Simulation summary

| crystal | symmetry | case | functional | remark | result | experiment |
|---|---|---|---|---|---|---|
| NdMn2Si3 | I4/mmm | - | PBE | - | unit-cell parameter a 3.998 Å; length of lattice vector c 25.45 Å | - |
| ordered W0.25Mo0.75S1.5Te0.5 | Imm2 | - | r2SCAN+D3(BJ) | - | calculated Eg (direct) 0.716 eV | - |
| WSSe | - | free-standing 2D crystal, ε_biax = +1% in plane | Stillinger-Weber (force field) | - | strain energy 2.762 meV per atom; mean in-plane stress (σxx + σyy)/2 (negative in compression) 1.454 N/m | - |
| cupric chloride (CuCl2) | Fm-3m | - | PBE+D3(BJ) | - | V/N 18.7 A^3/atom | CuCl2 (C2/m): volume 21.92 Å³/atom (diffraction) |
| AgInCuSn | Pm | -3% [001] uniaxial strain | PBEsol | - | maximum distance from Ag to its first-shell neighbors 3.279 Å; mean transverse strain ε_trans 1.160 % | - |
| SrYCoO4 | Cmmm | Amm2 ordered phase, 67% dissimilar pairs | PBEsol | - | magnetization M 0.03 μB/atom | - |
| BaSr2Ti3O9 | Cmmm | +2% biaxial strain in (001), no Poisson relaxation | PBEsol | - | mean nearest-neighbor separation 2.144 Å; distance from barium to the closest atom in its first coordination shell 2.831 Å; maximum distance from Ba to its first-shell neighbors 2.880 Å | - |
| Hf2TiC3 | Immm | - | PBEsol | - | V/N 11.5 A^3/atom | - |
| willemite-II silicon nitride | - | - | PET-OMAD-S (machine-learned potential) | without LO-TO splitting | highest optical phonon frequency at Γ 911 cm^-1 | Si3N4 (beta, P63/m): highest zone-centre phonon 1045 cm⁻¹ (ceramic, 300 K, micro-Raman) |
| NbC | P63/mmc | - | rev-vdW-DF2 | - | V/N 13.3 A^3/atom | NbC (Fm-3m): volume 11.16 Å³/atom (diffraction) |
| Hf4CN3 | R-3m | +3% [0001] uniaxial strain | PBE | - | near-Fermi-level density of states (DOS, window half-width ≈ 0.2 eV) 0.268 states/eV per atom | - |
| Mg2ZnO3 | I4/mmm | - | rigid-ion Morse (force field) | - | V/N 9.4 A^3/atom | - |
| cubic perovskite BaMoO3 | Pm-3m | - | PW91+U | - | near-Fermi-level density of states (DOS, window half-width ≈ 0.2 eV) 0.405 states/eV per atom | - |
| TaZrC | P3m1 | - | PBEsol | doubtful: it includes the strain energy of another functional's geometry | heat of formation -0.58 eV/atom | - |
| GaAlNAs | P3m1 | - | PBEsol | - | unit-cell parameter a 3.561 Å; length of lattice vector c 5.989 Å; ρ 4.688 g/cm3; mean nearest-neighbor separation 2.059 Å; distance from gallium to the closest atom in its first coordination shell 2.122 Å; maximum distance from Ga to its first-shell neighbors 2.122 Å | - |
| NiAs-type manganese(II) selenide | P63/mmc | -0.5% [1-100] uniaxial strain | PET-OMat-S (machine-learned potential) | - | strain energy 0.087 meV per atom; uniaxial stress (tension positive) -0.315 GPa | - |